Calculated properties

cryolite-type Na3ScCl6 by r2SCAN meta-GGA → volume 23.5 Å³ per atom
Na2MgGeS4 [Pc] by r2SCAN meta-GGA → volume 24.4 Å³ per atom
Tl2S [P-3] by HSE06+D3 → volume 27.6 Å³ per atom; vs experimental value: Tl2S (R3): volume = 28.91 Å³/atom (diffraction)
ZrFeIr3Pt [I4/mmm] by r2SCAN meta-GGA → volume 14.9 Å³ per atom
LiLaAl3 [I4mm] by r2SCAN meta-GGA → volume 20.9 Å³ per atom
Cu2GeSe3 [I-4m2] by r2SCAN meta-GGA → volume 22.0 Å³ per atom; vs experimental value: Cu2GeSe3 (Cc): volume = 21.48 Å³/atom (293 K, diffraction)
CaCuAs [P63/mmc] by r²SCAN+rVV10 → volume 19.7 Å³ per atom
RbBiSe2 [R-3m] by GGA-PBE → volume 33.1 Å³ per atom
Ta2Ni3 [I4/mmm] by r2SCAN meta-GGA → volume 13.5 Å³ per atom
Cs2MgSiSe4 [I-42m] by r²SCAN+rVV10 → volume 30.9 Å³ per atom
Na2NiFeF7 weberite by r²SCAN+U → volume 12.5 Å³ per atom; vs experimental value: Na2NiFeF7 (Imm2): volume = 12.67 Å³/atom (diffraction)
BaRu2Ge2 [I4/mmm] by r2SCAN meta-GGA → volume 21.4 Å³ per atom
K3Si3B11 [Cm] by r²SCAN+rVV10 → volume 12.8 Å³ per atom
MgSe [P42/mnm] by HSEsol → volume 27.0 Å³ per atom
Mn2Be17 [C2/m] by r2SCAN meta-GGA → volume 8.5 Å³ per atom
Ti2MnFeCo4 [R-3m] by r2SCAN meta-GGA → volume 12.5 Å³ per atom
LiYAs [P4/nmm] by GGA-PBE → volume 19.8 Å³ per atom
Ba7O4I6 [P-1] by r²SCAN+rVV10 → volume 36.4 Å³ per atom
CsLiWO4 [F-43m] by HSE06 hybrid DFT → volume 21.7 Å³ per atom
MnMoO4·H2O [P-1] by r²SCAN+U+rVV10 → volume 11.2 Å³ per atom
Tl3Bi2O4Br3 [P4/mmm] by r²SCAN+rVV10 → volume 21.5 Å³ per atom
Fe2PtGa [P4/mmm] by r2SCAN meta-GGA → volume 13.4 Å³ per atom
Sr2Ni2GeP [Pnma] by r²SCAN+rVV10 → volume 21.4 Å³ per atom
CsRhP [P4/nmm] by GGA-PBE → volume 32.4 Å³ per atom
La2BrCl2 [C2/m] by r²SCAN+rVV10 → volume 31.5 Å³ per atom
BaFeO3 [Cmcm] by r²SCAN+U → volume 15.6 Å³ per atom; vs experimental value: BaFeO3 (R3m): volume = 13.08 Å³/atom (293 K, diffraction)
NaLiSe [Pnma] by r²SCANh → volume 19.4 Å³ per atom
Rb2CuTaS4 [C2] by r²SCAN+rVV10 → volume 27.4 Å³ per atom; vs experimental value: Rb2CuTaS4 (Fddd): volume = 28.19 Å³/atom (diffraction)
sulvanite Cu3NbSe4 by r²SCANh → volume 22.9 Å³ per atom
rock-salt VN [Fm-3m] by GGA-PBE → volume 8.7 Å³ per atom; vs experimental value: volume = 8.77 Å³/atom (diffraction)
KTl2AlF6 [Fm-3m] by r2SCAN meta-GGA → volume 16.2 Å³ per atom
SrLaCoO4 [Cmcm] by r²SCAN+U → volume 12.7 Å³ per atom